Computed values

According to r²SCAN, TiPdSi (Pnma) has a calculated band gap of 0.00 eV.
At the HSE level, SrCl₂·6H₂O (P321) shows a calculated band gap of 6.50 eV.
At the HSE level, K₂NaBiO₄ (I4̄) shows a calculated band gap of 3.21 eV.
At the r²SCAN level, Ca₂ZnAl (P4/mmm) shows a calculated band gap of 0.00 eV.
At the HSE level, NiNCl2 (C2/m) shows a calculated band gap of 4.22 eV.
At the r²SCAN level, RhPdAuSn (F4̄3m) shows a calculated band gap of 0.00 eV.
At the r²SCAN level, BaY₃Ru (Pmma) shows a calculated band gap of 0.00 eV.
According to HSE, CuPdSe (C2/m) has a calculated band gap of 0.00 eV.
At the HSE level, NaLi₂PdF₈ (P2/m) shows a calculated band gap of 3.31 eV.
At the HSE level, BTO (P3̄m1) shows a calculated band gap of 3.21 eV. When BaTiO3 (perovskite, P4mm) is measured, the band gap is 3.3 eV (approximate).
At the r2SCAN+rVV10 level, CuSI (C2/m) shows a calculated band gap of 0.00 eV.
At the HSE level, RbAgMoO₄ (P2₁/m) shows a calculated band gap of 4.17 eV.
According to HSE, Ca3Al3NbSi2O14 (P321) has a calculated band gap of 5.60 eV.
At the r²SCAN level, Ba₃SrAu (Pm3̄m) shows a calculated band gap of 0.00 eV.
According to HSE, K₆PuO₆ (R3̄) has a calculated band gap of 2.71 eV.
According to HSE, Mo₂O₂(PO₄)(P₂O₇) (Cc) has a calculated band gap of 1.54 eV.
According to HSE, C₄H₁₀Cl₂FeN₂ (C2/c) has a calculated band gap of 3.75 eV.
At the HSE level, SrBiF₆ (R3̄m) shows a calculated band gap of 0.34 eV.
At the HSE level, IBrCl (P1) shows a calculated band gap of 2.40 eV.
According to HSE, Na₂B₂O₄(OH)₄·6H₂O (P1̄) has a calculated band gap of 6.49 eV.
At the r²SCAN level, Nb₄VSi₃ (I4/mcm) shows a calculated band gap of 0.00 eV.
At the HSE level, RbLuZnS₃ (Cmcm) shows a calculated band gap of 3.69 eV.
According to r²SCAN, MgCoRh₂N (P4/mmm) has a calculated band gap of 0.00 eV.
At the HSE level, K₂LiGaBi₂ (Ibam) shows a calculated band gap of 0.61 eV.
According to HSE, Li2Ga3SbO8 (R-3m) has a calculated band gap of 4.72 eV.
According to r2SCAN+rVV10, YBi₃S₆ (P2₁/m) has a calculated band gap of 1.41 eV.
According to HSE, Zr₂At₃Br₃ (P6̄2m) has a calculated band gap of 0.79 eV.
At the HSE level, LiTl₂TiCl₆ (C2/m) shows a calculated band gap of 2.68 eV.
At the HSE level, Cs₂NpI₅Br (I4mm) shows a calculated band gap of 2.19 eV.
At the HSE level, K₂CaCuBr₅ (Cmc2₁) shows a calculated band gap of 3.83 eV.
According to GW (G0W0@r2SCAN), CdSbP (C2) has a calculated band gap of 0.68 eV.
At the GW (G0W0@r2SCAN) level, rock-salt BaSe (Fm-3m) shows a calculated band gap of 3.58 eV. When BaSe (Fm-3m) is measured, the band gap is 3.6 eV.